Computed values

We ran r²SCAN on intermetallic MgAg₃Sn [Cmcm] and found that its atomic volume is 19.1 Å3/atom. When the niobium rhodium antimonide NbRhSb [F4̄3m] is calculated with r²SCAN, the atomic volume is 19.8 Å3/atom. We ran r2SCANh on the hafnium tin oxide Hf₃SnO₈ [P1] and found that its atomic volume is 11.6 Å3/atom. When Ti4Co7Si6 [Im-3m] is calculated with r²SCAN, the atomic volume is 12.1 Å3/atom. We ran r²SCAN on intermetallic Ag₂TiIn [Fm3̄m] and found that its atomic volume is 18.1 Å3/atom. When Dy(HCO₂)₃ [R3m] is calculated with r2SCAN+rVV10, the atomic volume is 9.3 Å3/atom. We ran optB86b-vdW on intermetallic MgIr₂Sn₂ [P3̄m1] and found that its atomic volume is 19.0 Å3/atom. We ran r²SCAN on Zr3MoN6 [Cmc21] and found that its atomic volume is 12.4 Å3/atom. We ran r2SCAN+U on VCrLaCaO₆ [Pc] and found that its atomic volume is 11.3 Å3/atom. We ran HSE on the indium telluride In₇Te₁₀ [R32] and found that its atomic volume is 38.3 Å3/atom. When In7Te10 (R32) is measured, the volume is 35.52 Å³/atom (diffraction). When the scandium copper silicide Sc₃Cu₄Si₄ [Immm] is calculated with r²SCAN, the atomic volume is 14.9 Å3/atom. We ran r²SCAN on intermetallic TiMo₆Ru [P4/mmm] and found that its atomic volume is 15.5 Å3/atom. When the yttrium indium selenide YInSe₃ [Cmc2₁] is calculated with HSE06+D3, the atomic volume is 26.6 Å3/atom. We ran r2SCAN+rVV10 on the palladium tin selenide PdSnSe₂ [Pmn2₁] and found that its atomic volume is 21.7 Å3/atom. We ran r²SCAN on intermetallic Zr₆MoZn₅ [Cmmm] and found that its atomic volume is 18.5 Å3/atom. We ran rev-vdW-DF2 on the niobium carbide Nb₃C₂ [R3̄m] and found that its atomic volume is 12.9 Å3/atom. We ran r²SCAN on the strontium fluoride Sr₂F₅ [Ibam] and found that its atomic volume is 14.0 Å3/atom. When Ca₇Sb₃O₂ [I4/mmm] is calculated with vdW-DF-cx, the atomic volume is 23.6 Å3/atom. When the magnesium cadmium zinc telluride MgCdZn₂Te₄ [I4̄] is calculated with HSE, the atomic volume is 31.7 Å3/atom. We ran r2SCAN+rVV10 on SnHgAg₂Te₂Se₂ [C2] and found that its atomic volume is 30.2 Å3/atom. We ran r²SCAN on Ta7Mo5 [P4/mmm] and found that its atomic volume is 16.9 Å3/atom. We ran r²SCAN on Na3Ag3W2O6F6 [R-3] and found that its atomic volume is 13.5 Å3/atom. Experiment gives it a volume of 13.63 Å³/atom (diffraction). We ran r2SCAN+U on the lithium strontium tantalum fluoride LiSrTaF₈ [I4̄] (NM calculation) and found that its atomic volume is 13.2 Å3/atom. When the yttrium cobalt gallium carbide YCo₂GaC [Cmcm] is calculated with r²SCAN, the atomic volume is 13.7 Å3/atom. We ran HSE on the mercury zinc sulfide HgZn₃S₄ [Pmn2₁] and found that its atomic volume is 21.3 Å3/atom. When intermetallic Pt₃Cu₄Zn [Immm] is calculated with r²SCAN, the atomic volume is 13.2 Å3/atom. We ran r2SCAN+rVV10 on Ca₂Sb₂S₅ [P2₁/c] and found that its atomic volume is 25.1 Å3/atom. Experimentally, it has a volume of 25.33 Å³/atom (diffraction). We ran HSE on the cesium chloride CsCl₃ [Pnma] and found that its atomic volume is 36.6 Å3/atom. We ran HSE on the indium aluminum selenide InAlSe₂ [I4/mcm] and found that its atomic volume is 25.8 Å3/atom. When the lanthanum tin iodide La₄Sn₂I₃ [P3̄m1] is calculated with r2SCAN+rVV10, the atomic volume is 38.0 Å3/atom. When intermetallic MoPt₃ [Pmmn] is calculated with r²SCAN, the atomic volume is 15.2 Å3/atom. When the gold sulfide Au₂S₃ [Fdd2] is calculated with r2SCAN+rVV10, the atomic volume is 25.5 Å3/atom.